First-principles data

With DFT-r2SCAN, we obtain for Ag₄Sn in C2/m (+3.6% isotropic strain within the (100) plane) a density of electronic states g(E) within roughly 0.2 eV on either side of the Fermi level of 0.255 states/eV per atom and a mean in-plane normal stress in the tension-positive convention of 1.483 GPa.
With r2SCAN+SOC, we obtain for C₂Hf₃ in P3̄m1 a formation enthalpy of -0.9 eV/atom.
Calculations on Be₃Cd₂Se₅ in I4̄m2 with revTPSS (remark: doubtful: it includes the strain energy of another functional's geometry) yield a formation enthalpy of -0.6 eV/atom.
Calculations on As₃Mg₄Rb in P4/mmm with DFT-HSE06 yield a calculated min. direct gap of 1.949 eV and a harmonic mean of the directional hole effective masses of 0.709 mₑ.
Calculations on Co₃Ru₃TaTi in P4̄m2 with SevenNet-0 (machine-learned potential) yield a formation enthalpy of -0.2 eV/atom.
With revTPSS, we obtain for CMn₂ in P6₃/mmc a formation enthalpy of -0.1 eV/atom.
With MS2, we obtain for AuB₄Mg in P6/mmm a formation enthalpy of 0.2 eV/atom.
With mBJ, we obtain for Al₂GeS in I4̄2d (4 GPa) an optical absorption threshold at 10 per micron of 2.663 eV, a R(589 nm) of 29.89 %, a n at 589 nm of 3.412, an optical constant k at λ = 589 nm of 0.028, a n at 193 nm of 1.448 and an optical constant k at λ = 193 nm of 2.129.
With DFT-PBEsol, we obtain for Nb3Au2 in I4/mmm (-1.5% uniaxial strain along [001]) a density of electronic states g(E) within roughly 0.2 eV on either side of the Fermi level of 0.653 states/eV per atom, a strain-induced change in total energy of 2.543 meV per atom and a σ (uniaxial, tension positive) of -3.187 GPa.
With CHGNet 0.3.0 (machine-learned potential), we obtain for EuIrPb in P4/nmm (4 GPa) a volume of 25 Å³ per atom.
With DFT (LDA), we obtain for H₆NiRb₃ in Fm3̄m a Poisson's ratio (Hill) of 0.267, a polycrystalline P-wave velocity of 3.447 km s⁻¹, a v_t (polycrystal) of 1.943 km s⁻¹ and an elastic Debye temperature θ_D of 262.3 K.
Calculations on Br₂CsNa in P4/nmm with DFT-PBEsol (remark: doubtful: the cell is unstable against strain in DFT) yield a second-order elastic constant C11 of -12.05 GPa, a second-order elastic constant C12 of 46.89 GPa, a second-order elastic constant C13 of 4.68 GPa, a second-order elastic constant C33 of 23.46 GPa and a second-order elastic constant C44 of 2.77 GPa.
Experimentally, TiGe2 (Fddd) has a volume of 15.97 Å³/atom (diffraction). With DFT-r2SCAN, we obtain for TiGe₂ (titanium digermanide) in P6₂22 a volume of 16 Å³ per atom.
With OFR2, we obtain for CuIn₂MnS₄ in Pmm2 (remark: doubtful: it includes the strain energy of another functional's geometry) an E − E(I4̄2m ordering) of 6.269 meV per atom.
With optB86b-vdW, we obtain for MnGaSn in I4/mmm (spins alternating (100) planes) (remark: doubtful: it includes the strain energy of another functional's geometry) an energy relative to the FM-initialized state of 40.00 meV per Mn atom.
In the lab, HgI (I4/mmm) shows a band gap of 2.37 eV (at 300 K, by optical absorption, on a single crystal). With evGW0@r2SCAN, we obtain for HgI (mercury(I) iodide) in I4/mmm (-2% isotropic strain within the (001) plane) a calculated bandgap energy of 2.8 eV.
With DFT-PBEsol, we obtain for S₂SeTeZn₄ in P3m1 (uniaxial [0001] strain of +1%) a calculated min. direct gap of 0.196 eV.
Calculations on TiSnS2Se2 in Cm with HSE06+D3(BJ) yield a formation enthalpy of -0.9 eV/atom.
With vdW-DF-cx, we obtain for In₃S₄ in Cmmm (uniaxial [010] strain of -1%) (remark: doubtful) a strain-induced change in total energy of 0.664 meV per atom.
With DFT-r2SCAN, we obtain for Rb2SnH5F in I4mm a second-order elastic constant C13 of 10.42 GPa, a second-order elastic constant C33 of 23.58 GPa, a second-order elastic constant C44 of 7.92 GPa, a Poisson's ratio (Hill) of 0.298, a polycrystalline P-wave velocity of 2.789 km s⁻¹ and a v_t (polycrystal) of 1.497 km s⁻¹.
Calculations on Re₂Se₅Sn₂Te₃ in P3m1 (6 GPa) with DFT-r2SCAN (remark: doubtful: the average over energy may be far from the value at the Fermi level itself, and can even change the other way) yield a density of electronic states g(E) within roughly 0.4 eV on either side of the Fermi level of 0.539 states/eV per atom.
With DFT-HSE06, we obtain for GePb₄Se₃Te₂ in R3̄m (cell parameters taken from Pb₄SnSe₃Te₂) an electron band mass of 0.17 mₑ.
Calculations on CrFe3Te4 in P-43m with optB88-vdW yield a calculated bandgap energy of 0.0 eV.
Calculations on Cd2SSe in R-3m (+1.5% shear strain between [1-100] and [11-20]) with HSE12s yield a calculated bandgap energy of 0.7 eV.
Calculations on Bi₂Zn₃ in P3̄m1 with DFT (LDA) yield a density of electronic states g(E) within roughly 0.2 eV on either side of the Fermi level of 0.353 states/eV per atom.
With rMS-RPBEl, we obtain for S₅TaTe₃W₃ in P3m1 (-1.5% isotropic strain within the (0001) plane) a density of electronic states g(E) within roughly 0.4 eV on either side of the Fermi level of 0.237 states/eV per atom.
When RuV (Pm-3m) is measured, a = 3.003 Å (polycrystal, X-ray diffraction). Calculations on B2 RuV in Pm3̄m (initial structure: CsCl type) with DFT-r2SCAN yield a length of lattice vector a of 2.990 angstrom, a ρ of 9.443 g/cm3, a mean NN distance of 2.589 angstrom and a shortest distance between ruthenium and a neighbouring atom of 2.589 angstrom.
Calculations on BiCsTe₂ in R3m with PET-MAD-S 1.6 (machine-learned potential) yield a volume of 41 Å³ per atom.
With rev-vdW-DF2, we obtain for HfS₅TeZr₂ in P1 (+2% (001) biaxial strain, out-of-plane dimension fixed) (remark: doubtful) an electron band mass of 0.68 mₑ.
Calculations on FeMo₆Nb₈Ni in Fmmm (9 GPa) with DFT-r2SCAN yield a longest Ni bond length in the first coordination shell of 3.169 angstrom and a volumetric strain of -3.726 %.
Calculations on Hf₂N₇Ti₃W₂ in R3m with DFT-PBEsol yield a formation enthalpy of -1.4 eV/atom.
With DFT-PBEsol, we obtain for Cs2NaLi2Br5 in P1 (+3% uniaxial strain along [100]) a longest Cs bond length in the first coordination shell of 3.838 angstrom and an average strain perpendicular to the loading direction of -0.697 %.